r2SCAN+rVV10 predicts that Cs3CeCu2Cl9 (P-3m1) has a formation energy per atom of -1.95 eV atom⁻¹.

r2SCAN gives Ag7BiSe6 (R3) a formation energy per atom of -0.09 eV atom⁻¹.

r2SCAN gives ScAgSn (P-62m) a formation energy per atom of -0.49 eV atom⁻¹.

r2SCAN gives Ti3CoPd2 (P4/mmm) a formation energy per atom of -0.48 eV atom⁻¹.

r2SCAN+U gives Li2CrP2O7 (P21) a formation energy per atom of -2.48 eV atom⁻¹.

r2SCAN predicts that Mg2Ga7 (P-31m) has a formation energy per atom of 0.02 eV atom⁻¹.

r2SCAN gives La3Zn2In2 (C2/m) a formation energy per atom of -0.49 eV atom⁻¹.

r2SCAN predicts that Ag7ZnF12 (R-3) has a formation energy per atom of -1.36 eV atom⁻¹.

r2SCAN gives Ba8Au2Si (Cm) a formation energy per atom of -0.35 eV atom⁻¹.

r2SCAN+U gives Rb2ScPu3O12 (C2/m) a formation energy per atom of -2.62 eV atom⁻¹.

r2SCAN predicts that yttrium disulfide (P21/c) has a formation energy per atom of -1.99 eV atom⁻¹.

r2SCAN gives Sr2MgIn2 (C2/m) a formation energy per atom of -0.46 eV atom⁻¹.

r2SCAN+rVV10 gives Ba2MnHfTe5 (Cmc21) a formation energy per atom of -1.37 eV atom⁻¹.

r2SCAN predicts that plutonium hexaboride (Pm-3m) has a formation energy per atom of -0.51 eV atom⁻¹.

r2SCAN+rVV10 predicts that InSb2S4I (C2/m) has a formation energy per atom of -0.46 eV atom⁻¹.

r2SCAN predicts that Ta7Fe6B8 (P6/m) has a formation energy per atom of -0.59 eV atom⁻¹.

r2SCAN+rVV10 predicts that Ba13Sn8Si6As22 (I-42m) has a formation energy per atom of -0.86 eV atom⁻¹.

r2SCAN+rVV10 gives Y3BiSe6 (Cmc21) a formation energy per atom of -1.68 eV atom⁻¹.

r2SCAN predicts that Ba6PtAu2In (R3) has a formation energy per atom of -0.59 eV atom⁻¹.

r2SCAN gives Ir2ZnSi (P4/mmm) a formation energy per atom of -0.49 eV atom⁻¹.

r2SCAN+U predicts that Rb3LiPu2O9 (P-3m1) has a formation energy per atom of -2.23 eV atom⁻¹.

r2SCAN+U predicts that Cu6CrO8 (Fm-3m) has a formation energy per atom of -0.95 eV atom⁻¹.

r2SCAN gives Sc2Rh2Al (Immm) a formation energy per atom of -0.96 eV atom⁻¹.

r2SCAN predicts that SrIrGe2 (Cmcm) has a formation energy per atom of -0.60 eV atom⁻¹.

r2SCAN gives Y2CoPt3Al4 (P-4m2) a formation energy per atom of -1.02 eV atom⁻¹.

r2SCAN gives SrZnSi (C2/m) a formation energy per atom of -0.39 eV atom⁻¹.

r2SCAN gives Fe2Pd3Pt4 (C2/m) a formation energy per atom of -0.22 eV atom⁻¹.

r2SCAN+rVV10 predicts that C19H17Cl2PPd (P-1) has a formation energy per atom of -0.08 eV atom⁻¹.

r2SCAN gives HgMnGeS3 (Cmcm) a formation energy per atom of -0.44 eV atom⁻¹.

r2SCAN+rVV10 gives Pb6Sb2AsI3 (C2/m) a formation energy per atom of -0.34 eV atom⁻¹.

r2SCAN gives Pd3Ag6Au2 (P-1) a formation energy per atom of -0.09 eV atom⁻¹.

r2SCAN gives Cs2CrO4 (Pnma) a formation energy per atom of -2.17 eV atom⁻¹. Experimentally, it has a formation enthalpy of -1430 kJ/mol, or -2.12 eV/atom (298 K, thermochemical tables).